Zr2SiAsTe2 (P-4m2), +2.25% biaxial strain in the (001) plane, other dimensions held / HSE06+D3(BJ) / lowest optical phonon frequency at Γ (imaginary shown as negative): 76.77 cm-1
tetragonal La2PtCuN (P4/mmm) / r2SCAN / computed E_gap: 0.00 eV
tetragonal TiSiO4 (I-4) / PBEsol (remark: without LO-TO splitting) / top zone-centre optical mode: 1073 cm-1
rhombohedral ZnAlPSe (R3m), under biaxial strain of +1.6% in the (0001) plane / r2SCAN / strain component in the direction normal to (0001): -0.839 %
tetragonal Y4HfRu (P4/mmm), with the lattice vectors of Sc4HfRu / HSE06 / computed E_gap: 0.00 eV
orthorhombic Ca2SnS3 (Immm) / MS2 (remark: doubtful: it includes the strain energy of another functional's geometry) / E_form: -1.68 eV/atom
orthorhombic Ga2O3 (Pbcn), -1% uniaxial deformation along [001] / PBEsol / V/N: 9.4 A^3/atom; vs observed: unstrained Ga2O3 (C2/m): volume 10.44 Å³/atom (273 K, diffraction)
orthorhombic Mg2CuIn (Cmmm) / LDA / E_form: 0.01 eV/atom
tetragonal W4Rh (I4/m) / r2SCAN (remark: without LO-TO splitting) / top zone-centre optical mode: 195 cm-1
black phosphorus (P), +3% [100]/[001] shear strain / optB88-vdW / average DOS within approximately ±0.2 eV of the Fermi level: 0.021 states/eV per atom / strain-induced change in total energy: 3.229 meV atom⁻¹ / shear stress component: 1.732 GPa
orthorhombic Sb2Se3 / PET-OMat-S+D3(BJ) (machine-learned potential) / lowest optical phonon frequency at Γ (imaginary shown as negative): 19.86 cm-1
MgAlGaO4 (Imma) / PBEsol / highest Gamma-point phonon wavenumber of the calculated cell: 707.3 cm-1 / MgAl2O4–MgGa2O4 mixing energy (Fd-3m endmembers as reference): 6.809 meV atom⁻¹
tetragonal MgScCu2 (P4/mmm) / SCAN / average DOS within approximately ±0.2 eV of the Fermi level: 0.504 states/eV per atom / mean magnitude of the group velocity on the Fermi surface: 6.326 10⁵ m/s
tetragonal Au3Hg2 (I4/mmm) / HSE06 / computed E_gap: 0.00 eV
rhombohedral GaAl4P4Sb (R3m) / PBEsol / θD^el: 414.8 K
orthorhombic NbCo5 (Cmmm) / r²SCAN+rVV10 / magnetization M: 1.08 Bohr magnetons per atom
Sr2AuP (R3m) / r2SCAN / D_calc: 5.243 g/cc / avg. NN distance rNN: 3.089 angstrom / unit-cell parameter a: 4.440 angstrom / c-axis lattice parameter: 22.43 angstrom / Sr-site bond length averaged over the 6 nearest neighbours: 3.182 angstrom
triclinic ZnTlAlSe3Te (P1) / HSE06 (remark: without LO-TO splitting) / top zone-centre optical mode: 353 cm-1
tetragonal NiSn4 (I4/mmm), under biaxial strain of -1.2% in the (001) plane / PBEsol / average DOS within approximately ±0.2 eV of the Fermi level: 0.461 states/eV per atom / avg. in-plane stress (+ = tension): -2.085 GPa
hexagonal W2AlC (P63/mmc) / PBEsol / ρ(300 K): 30.4 μΩ cm
tetragonal Y4Au3Li (P4/mmm) / HSE06 / V/N: 23.8 A^3/atom
orthorhombic Ba2ZnO3 (Immm), with the lattice vectors of Sr2ZnO3 / MS-PBEl / computed direct gap Eg,dir: 0.708 eV
orthorhombic LaPd2Al (Pmmn) / HSE06 (remark: doubtful: it includes the strain energy of another functional's geometry) / E_form: -1.02 eV/atom
rhombohedral CdMg4S4Se (R3m) / PBEsol / E_form: -1.23 eV/atom